{"formula": "CrGaSe3", "sg": "P-1", "xc": "hybrid DFT (HSE06)", "calculated max. energy gap near EF [eV]": 1.410, "calculated HOMO-LUMO energy gap ΔEHL [eV]": 1.410, "largest local magnetic moment (spin contribution) [Bohr magnetons]": 3.147}
{"formula": "AgC4N3", "sg": "Ima2", "case": "Ge substituting for C (site 3 of 3), 1 in 32", "xc": "DD-RSH-CAM", "remark": "doubtful", "calculated max. energy gap near EF [eV]": 2.848}
{"formula": "gallium sesquiselenide (Ga2Se3)", "sg": "C2/m", "case": "neutral V_Se defect (site 3 of 3), simulation box of 30 atoms", "experiment": "undoped Ga2Se3 (β, Cc): band gap 1.98 eV (300 K, indirect, optical absorption)", "xc": "HSE06+D3(BJ)", "calculated max. energy gap near EF [eV]": 2.150, "calculated HOMO-LUMO energy gap ΔEHL [eV]": 2.150}
{"formula": "CdAl2SnO6", "sg": "P-3m1", "case": "neutral V_O defect (next to 1 Al), simulation box of 30 atoms", "xc": "PBEsol0", "calculated max. energy gap near EF [eV]": 2.149, "calculated HOMO-LUMO energy gap ΔEHL [eV]": 2.149}
{"formula": "Cd5ZnS5Te", "sg": "Cm", "case": "P_S defect (site 3 of 5), 1 out of 15", "xc": "r²SCAN+D3(BJ)-ATM", "calculated max. energy gap near EF [eV]": 1.052, "calculated HOMO-LUMO energy gap ΔEHL [eV]": 0.000}
{"formula": "SrIn2SnO6", "sg": "R3", "case": "Ca_Sr defect, 1 out of 4", "xc": "B1WC", "calculated max. energy gap near EF [eV]": 2.835, "calculated HOMO-LUMO energy gap ΔEHL [eV]": 2.835}
{"formula": "famatinite-type InGa3P4", "case": "neutral V_In defect, simulation box of 32 atoms", "xc": "DFT (LDA)", "calculated max. energy gap near EF [eV]": 0.917, "calculated HOMO-LUMO energy gap ΔEHL [eV]": 0.000}
{"formula": "triclinic CaGe2O5", "case": "Ga_Ge defect (site 1 of 3), 1 out of 8", "xc": "Hartree-Fock", "calculated max. energy gap near EF [eV]": 5.153, "calculated HOMO-LUMO energy gap ΔEHL [eV]": 3.713}
{"formula": "Hf3TiS8", "sg": "R-3m", "case": "Nb substituting for Hf, 1 in 12", "xc": "rVV10", "calculated max. energy gap near EF [eV]": 0.408, "calculated HOMO-LUMO energy gap ΔEHL [eV]": 0.000}
{"formula": "HfTiGe2O8", "sg": "Cm", "case": "neutral Ge vacancy (site 1 of 2), 36-atom cell", "xc": "OFR2", "remark": "doubtful", "calculated max. energy gap near EF [eV]": 1.691}
{"formula": "Pb7S5Se2", "sg": "P-1", "case": "neutral Se vacancy, 28-atom cell", "xc": "HISS+SOC", "calculated max. energy gap near EF [eV]": 0.291, "calculated HOMO-LUMO energy gap ΔEHL [eV]": 0.291}
{"formula": "In3AlAsSb3", "sg": "Amm2", "case": "Si_Al defect, 1 out of 4", "xc": "hybrid DFT (HSE06)", "calculated max. energy gap near EF [eV]": 0.293, "calculated HOMO-LUMO energy gap ΔEHL [eV]": 0.000}
{"formula": "wurtzite gallium monoarsenide", "sg": "P6_3mc", "experiment": "GaAs (zincblende, F-43m): band gap 1.42 eV (300 K, spectroscopic ellipsometry)", "xc": "DFT (LDA)", "calculated max. energy gap near EF [eV]": 0.314, "calculated HOMO-LUMO energy gap ΔEHL [eV]": 0.314}
{"formula": "Zr3Ni4Bi2Sb2", "sg": "Fmm2", "case": "neutral Bi_Zr defect (site 1 of 2), simulation box of 33 atoms", "xc": "DFT (PBEsol)", "calculated max. energy gap near EF [eV]": 0.401, "calculated HOMO-LUMO energy gap ΔEHL [eV]": 0.000}
{"formula": "M-yttrium orthotantalate", "sg": "C2/c", "case": "C_O defect (3-fold site), with 3.12% carbon", "experiment": "undoped YTaO4 (C2/c): band gap 5.0 eV (transmittance)", "xc": "r²SCAN+rVV10", "calculated max. energy gap near EF [eV]": 1.633, "calculated HOMO-LUMO energy gap ΔEHL [eV]": 1.633}
{"formula": "copper indium ditelluride (CuInTe2)", "sg": "I-42d", "case": "Hf_In defect, 1 out of 8", "experiment": "undoped CuInTe2 (I-42d): band gap 0.96 eV", "xc": "hybrid DFT (HSE06)", "calculated max. energy gap near EF [eV]": 0.804, "calculated HOMO-LUMO energy gap ΔEHL [eV]": 0.277, "net magnetic moment of the simulation cell (spin only) [Bohr magnetons]": 1, "largest local magnetic moment (spin contribution) [Bohr magnetons]": 0.514}